According to HSE06 hybrid DFT, La2AlGe [Amm2] has an enthalpy of formation of -0.77 eV per atom. At the PET-OMat-S (machine-learned potential) level, GeSi<sub>3</sub> [P-4m2] (sheared by +3% between the [100] and [001] axes) shows a strain energy E<sub>s</sub> of 4.261 meV atom⁻¹ and a shearing stress (τ) of 2.107 GPa. According to MS0, Pt<sub>3</sub>Hg<sub>2</sub> [P-3m1] has an enthalpy of formation of 0.15 eV per atom. According to HSE06 hybrid DFT, LuRhF<sub>6</sub> [R-3] (remark: doubtful: it relaxed to a cell whose proportions differ from the given one's by over 8%) has a calculated energy gap of 4.49 eV. At the SG4 level, Fr<sub>2</sub>WOCl<sub>5</sub> [I4mm] (ε<sub>biax</sub> = +2% in the (001) plane) shows a strain energy E<sub>s</sub> of 0.899 meV atom⁻¹ and a mean in-plane stress σ<sub>∥</sub> (positive = tensile) of 0.229 GPa. According to r2SCAN meta-GGA, NaAuBaTeSe [P2] has a max. Γ phonon freq. (computed cell) of 223.0 cm-1 and a mixing enthalpy with respect to P2/c NaAuBaSe<sub>2</sub> and P2/c NaAuBaTe<sub>2</sub> of 7.663 meV atom⁻¹. According to r2SCAN meta-GGA, ZnRuGa [Pmmm] (same cell size and shape as MgRuGa) has an average distance from each atom to its closest neighbor of 2.568 Å and a mean distance between the zinc site and the 10 closest atoms of 2.893 Å. At the RS-DDH level, chalcopyrite CuGaTe<sub>2</sub> [I-42d] (+1.5% uniaxial deformation along [001], cell otherwise fixed) shows a calculated energy gap of 0.97 eV. Experimentally, unstrained CuGaTe2 (I-42d) has a band gap of 1.24 eV (at about 300 K). According to DFT (PBEsol), Zn<sub>7</sub>S<sub>3</sub>SeTe<sub>3</sub> [R3m] has an enthalpy of formation of -0.56 eV per atom. According to HSE06 hybrid DFT, Zn<sub>2</sub>SeTe [R3m] (ε<sub>biax</sub> = +2% in the (0001) plane) has a calculated lowest direct bandgap of 1.513 eV. As measured, unstrained ZnSe0.5Te0.5 (alloy, F-43m) has a band gap of 2.3 eV. At the v2-sregTM level, Rb<sub>2</sub>TeBr<sub>4</sub>I<sub>2</sub> [C2/m] shows a hole eff. mass (directional harmonic avg.) of 1.190 m0. According to HSE06 hybrid DFT, Hf4RhZn [P4/mmm] (+3% biaxial strain in the (001) plane, other dimensions held) has a density of states N(E) averaged over approximately E<sub>F</sub> ± 0.2 eV of 0.423 states/eV per atom, a strain energy E<sub>s</sub> of 30.87 meV atom⁻¹ and a mean in-plane stress σ<sub>∥</sub> (positive = tensile) of 8.143 GPa. At the HSEsol level, Y2Ni2Cu [Immm] shows a density of states N(E) averaged over approximately E<sub>F</sub> ± 0.2 eV of 0.423 states/eV per atom. According to DFT (PBEsol), ZrTiPt<sub>2</sub>Si<sub>2</sub> [P-4m2] (-2.4% (100) biaxial strain, out-of-plane dimension fixed) has a lowest optical-branch frequency at the BZ center (negative for an imaginary mode) of 107.9 cm-1. According to MACE-MPA-0 (machine-learned potential), LaYSbC2 [I4mm] has a lowest optical-branch frequency at the BZ center (negative for an imaginary mode) of -349.8 cm-1. At the DFT (PBEsol) level, Y<sub>3</sub>Au<sub>2</sub>CuAl<sub>3</sub> [P-62m] shows an enthalpy of formation of -0.73 eV per atom. According to PBEsol+D3(BJ), CsBeBrCl2 [Cc] has a calculated energy gap of 5.03 eV. According to HISS+SOC, Li<sub>2</sub>LuBiTe<sub>4</sub> [P2/m] has a volume per atom of 28.7 A^3/atom. According to PBEsol+D3(BJ), Mg2Zn2TeS3 [Cm] has a calculated energy gap of 1.11 eV. According to HSE06 hybrid DFT, CsPtO<sub>6</sub>I [P312] has a calculated energy gap of 3.78 eV. According to r2SCAN meta-GGA, Ga2BiSb [P-4m2] has a volume per atom of 30.4 A^3/atom. According to DFT (PBEsol), VWP<sub>2</sub> [Pmc2<sub>1</sub>] has a volume per atom of 13.6 A^3/atom. According to DFT (PBEsol), Al<sub>3</sub>GaAs<sub>2</sub>Sb<sub>2</sub> [C2] has an empirical-model Hv of 5.169 GPa, a polycrystalline longitudinal sound velocity of 4.941 km/s, a transverse acoustic velocity v<sub>T</sub> in polycrystalline form of 2.793 km/s and an elastic-constant Debye temperature T<sub>D</sub> of 313.3 K. At the r2SCAN meta-GGA level, ZnCdHgO3 [P1] shows an elastic-constant Debye temperature T<sub>D</sub> of 196.6 K. According to r2SCAN meta-GGA, Cs<sub>2</sub>TeS<sub>2</sub> [Cmc2<sub>1</sub>] has a volume per atom of 37.3 A^3/atom. According to HSEsol, Ba<sub>2</sub>V<sub>3</sub>O<sub>9</sub> [P2<sub>1</sub>] (+2.25% uniaxial deformation along [001], cell otherwise fixed) has a maximum atom-resolved spin moment of 0.773 μ_B. At the HSE06 hybrid DFT level, thortveitite-type In<sub>2</sub>Ge<sub>2</sub>O<sub>7</sub> (remark: doubtful: the result may have an error that comes from the set-up or the analysis; without LO-TO splitting) shows a highest-frequency Γ mode without LO–TO splitting of 1030 cm-1. At the optPBE-vdW level, Sc<sub>4</sub>Ag<sub>4</sub>Al<sub>3</sub>Ga [Imm2] (remark: doubtful: the cell and its end members may not have kept one structure) shows a mixing enthalpy with respect to P-6m2 ScAgGa and P-6m2 ScAgAl of -1.068 meV atom⁻¹. At the DFT (PBEsol) level, CsK<sub>2</sub>P [Fm-3m] (remark: doubtful) shows a hole eff. mass (directional harmonic avg.) of 0.825 m0. According to DFT (PBEsol), AuCuInGaSe<sub>4</sub> [I-4] has a volume per atom of 24.1 A^3/atom. According to DFT (PBEsol), BaSn<sub>2</sub>Te<sub>3</sub> [P-3m1] has a hole eff. mass (directional harmonic avg.) of 0.182 m0, a Hill shear modulus of 23.04 GPa, an E<sub>Hill</sub> of 58.16 GPa, an elastic constant C<sub>11</sub> of 67.85 GPa and an elastic constant C<sub>12</sub> of 17.64 GPa. According to r2SCAN meta-GGA, Hf<sub>2</sub>IrPd [I4/mmm] has a density of states N(E) averaged over approximately E<sub>F</sub> ± 0.2 eV of 0.743 states/eV per atom and a mean Fermi speed of 4.977 10⁵ m/s.